Computed values

r2SCAN+rVV10 run on Sr2BN2Cl (R-3m) finished: volume = 20.4 Å³ per atom [experiment: Sr2BN2Cl (Pnma): volume 19.87 Å³/atom (diffraction)]